Computed values

crystal; symmetry; system; functional; remark; result; experiment
Sr3HfTi2O9; Cmmm; +2% biaxial strain in the (001) plane; PBE; -; calculated smallest direct gap 2.447 eV; -
CuScPCl; #160; -; r2SCAN+D3(BJ)-ATM; -; "mean Fermi velocity 2.967 10⁵ m/s; spin polarisation near the Fermi level 64.12 %; largest spin moment on one atom 0.190 μB"; -
ScBi2AlO6; #146; -; SevenNet-l3i5 (machine-learned potential); -; volume 13.4 Å³/atom; -
Li2CdSiO4; #12; -; HSE06@PBE; -; calculated band gap 3.95 eV; -
RuSi2; Fm-3m; -; vdW-DF-cx; -; volume 15.3 Å³/atom; -
TiNbO4; #65; -; PBE; -; formation energy -2.79 eV/atom; -
c-BN; -; -; r2SCAN; without LO-TO splitting; highest zone-center phonon 1043 cm-1; highest zone-centre phonon = 1054 cm⁻¹
CeNi2SiGe; #107; +1.12% shear strain between [001] and [110]; PBE; -; "mean distance to the nearest neighbour 2.484 Å; shortest distance from Ni to its first shell of neighbours 2.313 Å; longest distance from Ni to its first shell of neighbours 2.399 Å"; -